We ran DFT (PBEsol) on Sc3Ti2N3O4 in I-4m2 (at 8 GPa) and found that its mean atomic volume is 10.7 Å³/atom. We ran DFT (r2SCAN) on zinc-blende GaN in F-43m and found that its mean atomic volume is 11.7 Å³/atom. In experiments on GaN (P63mc), the volume is 11.52 Å³/atom (diffraction). When TiSi2O6 in C222 (at 12 GPa) is calculated with PET-OMat-S (machine-learned potential), the mean atomic volume is 14.4 Å³/atom. We ran DFT (PBE) on hexagonal Ge<sub>5</sub>Sn in P-62m and found that its mean atomic volume is 25.8 Å³/atom. We ran revTPSS on tetragonal Sr<sub>2</sub>LaNbO<sub>6</sub> in I4/m and found that its mean atomic volume is 15.4 Å³/atom. We ran MACE-MPA-0 (machine-learned potential) on chalcopyrite copper gallium diselenide (+2% equibiaxial strain in (001)) and found that its mean atomic volume is 23.0 Å³/atom. Experimentally, unstrained CuGaSe2 (I-42d) has a volume of 21.76 Å³/atom (293 K, diffraction). When delta2-molybdenum mononitride (+0.75% equibiaxial strain in (0001)) is calculated with DFT (r2SCAN), the mean atomic volume is 10.1 Å³/atom. Experiment gives unstrained MoN (P63mc) a volume of 10.01 Å³/atom (diffraction). When orthorhombic Pb<sub>2</sub>ZrSnO<sub>6</sub> in Amm2 (-3% equibiaxial strain in (100)) is calculated with DFT (PBEsol), the mean atomic volume is 13.6 Å³/atom. When monoclinic Hf<sub>4</sub>CoCu in C2/m (uniaxial strain ∥ [010]: +1.5%) is calculated with MACE-MPA-0 (machine-learned potential), the mean atomic volume is 18.4 Å³/atom. We ran DFT (PBEsol) on Al2GaInSc2N6 in P1 and found that its mean atomic volume is 10.3 Å³/atom. We ran PET-MAD-S 1.6 (machine-learned potential) on orthorhombic ordered Mg<sub>0.25</sub>Hg<sub>0.75</sub>S in Amm2 and found that its mean atomic volume is 25.3 Å³/atom. We ran Tersoff (force field) on SiGe in I-4m2 and found that its mean atomic volume is 21.3 Å³/atom. When tetragonal LaBiAl<sub>2</sub>O<sub>6</sub> in P4/nbm is calculated with r²SCAN+D3(BJ), the mean atomic volume is 10.7 Å³/atom. We ran rVV10 on rhombohedral Bi<sub>8</sub>Se<sub>9</sub> in R-3m and found that its mean atomic volume is 30.8 Å³/atom. We ran DFT (PBEsol) on tetragonal PbSrTi<sub>2</sub>O<sub>6</sub> in P4mm (uniaxial strain ∥ [110]: +3%) and found that its mean atomic volume is 12.2 Å³/atom. We ran SevenNet-l3i5+D3(BJ) (machine-learned potential) on orthorhombic Ba<sub>2</sub>TiSnO<sub>6</sub> in Amm2 (uniaxial strain ∥ [001]: +1%) and found that its mean atomic volume is 13.9 Å³/atom.